orthorhombic MnCoGe: theory against experiment

Net moment
- calculated, GAM: 1.33 μB/atom
- calculated, hybrid DFT (HSE06): 1.345 μB/atom
- calculated, PBEsol+SOC: 1.197 μB/atom
- calculated, DFT (r2SCAN): 1.335 μB/atom
- calculated, DFT (PBE): 1.243 μB/atom
- calculated, v2-sregTM: 1.309 μB/atom
- calculated, r²SCAN+rVV10: 1.334 μB/atom
- calculated, HSEsol: 1.42 μB/atom
- calculated, SOGGA: 1.206 μB/atom
- calculated, N12: 1.225 μB/atom
- calculated, DFT (LDA): 1.182 μB/atom
- calculated, DFT (PBEsol): 1.198 μB/atom
- expt.: 1.29 μB/atom